At the vdW-DF3-opt2 level, AgNa₂PS₄ (I4̄, no. 82) (remark: doubtful: it includes the strain energy of another functional's geometry) shows a formation energy of -0.73 eV/atom. According to TM, Hf2Sn2C3O (R-3m) (at 15 GPa) has a volume of 12.1 Å³/atom. According to LDA, HgLiCsTe₂ (I4̄m2, no. 119) has a lowest optical phonon at the zone centre (negative if imaginary) of 44.77 cm⁻¹. At the PBEsol level, NiCo₃V₂Si₆ (R3m, no. 160) shows a formation energy of -0.43 eV/atom. At the HSE06 level, WRh₂MnO₈ (Cmmm, no. 65) (-3.6% biaxial strain in the (100) plane) shows a net magnetic moment of 0.26 μB/atom. According to r²SCAN, Co₄NbTi₂Ge₄ (Immm, no. 71) (-0.75% biaxial strain in the (010) plane) has a volume of 13.4 Å³/atom. According to r2SCAN+D3(BJ), CuIrBr6 (C2/m) has a density of states within about 0.2 eV of the Fermi level of 0.864 states/eV per atom and a largest spin moment on one atom of 0.000 μB. According to AM05, RbCoO2 (P63/mmc) has a shear modulus (Hill average) of 80.68 GPa, a Young's modulus (Hill average) of 202.6 GPa, an elastic constant C11 of 268.3 GPa, an elastic constant C12 of 92.06 GPa and an elastic constant C13 of 66.53 GPa. At the r2SCAN+rVV10 level, Ni₃Pt (I4/mmm, no. 139) shows a net magnetic moment of 0.69 μB/atom. Experimentally, Ni0.75Pt0.25 (alloy) has a saturation moment per atom of 0.44 μB. At the SG4 level, Cu₂ScHfSi₂ (P2₁/m, no. 11) (+2.4% biaxial strain in the (100) plane) shows a density of states within about 0.4 eV of the Fermi level of 0.451 states/eV per atom. According to mBEEF, Al₂MgCo₄Mn (Pmmm, no. 47) has a net magnetic moment of 0.74 μB/atom. At the PBEsol level, La₂O₃ (lanthana) (Pnma, no. 62) shows a bulk modulus of 107 GPa. Experimentally, La2O3 (P-3m1) has a bulk modulus of 113 GPa (powder, high-pressure equation of state).